Calculated properties

PBE+D3(BJ) run on Mo2TeS3 (space group Cm) (remark: doubtful) finished: effective mass of electrons = 0.57 m₀
vdW-DF run on CoNi₃Si₈ (space group Cmmm, No. 65), +1.5% uniaxial strain along [001] finished: density of states N(E) averaged over approximately EF ± 0.4 eV = 0.216 states/eV per atom
PBEsol+D3 run on rutile MgF2 (space group P42/mnm), +1.6% uniaxial strain along [110], other dimensions held finished: effective mass of electrons = 0.52 m₀
DFT (PBE) run on Pd₅Hg (space group P3m1, No. 156), -1% biaxial strain in the (11-20) plane (remark: doubtful) finished: density of states N(E) averaged over approximately EF ± 0.4 eV = 1.218 states/eV per atom
DFT (PBE) run on LaTaO4 (space group I-4m2) finished: V/N = 16.5 Å³ per atom; vs experiment: LaTaO4 (Cmc21): volume = 13.61 Å³/atom (diffraction)
DFT (PBEsol) run on Fe₅Co₄Pd (space group P4/mmm, No. 123), +0.5% biaxial strain in the (001) plane finished: total magnetic moment per atom = 2.11 Bohr magnetons per atom
CHGNet 0.3.0 (machine-learned potential) run on Ba₂HfO₄ (space group I4/mmm, No. 139) finished: K0 = 103 GPa
DFT (PBE) run on Cu₆SnSb (space group Pmm2, No. 25), -1.5% uniaxial strain along [001] finished: V/N = 14.8 Å³ per atom
DFT-LDA run on anti-NiAs-type NbN (remark: doubtful) finished: Fermi velocity averaged over the Fermi surface = 4.718 10⁵ m/s
PBE+U run on BaPbSn2O6 (space group P4/mmm) finished: computed Eg^dir = 1.664 eV
DFT (PBEsol) run on Si₄GeSn₃ (space group P2, No. 3) finished: density of states N(E) averaged over approximately EF ± 0.2 eV = 0.040 states/eV per atom
WC run on NbWSe₄, isolated sheet finished: work function φ = 5.40 eV
DFT (PBEsol) run on InAlO₃ (space group R32, No. 155), +2.25% uniaxial strain along [1-100], other dimensions held (remark: doubtful) finished: reciprocal of the direction-averaged inverse hole effective mass = 1.676 m₀
DFT (PBE) run on CsFeS₂ (space group Immm, No. 71), +1.5% biaxial strain in the (001) plane finished: V/N = 30.5 Å³ per atom; vs experiment: unstrained CsFeS2 (Immm): volume = 28.79 Å³/atom (diffraction)
vdW-DF-cx run on Au₄Ag₅Sn₃ (space group P3m1, No. 156) finished: density of states N(E) averaged over approximately EF ± 0.4 eV = 0.228 states/eV per atom
DFT (PBEsol) run on SnGe₂SiO₈ (space group P1̄, No. 2), +1% biaxial strain in the (001) plane finished: V/N = 9.8 Å³ per atom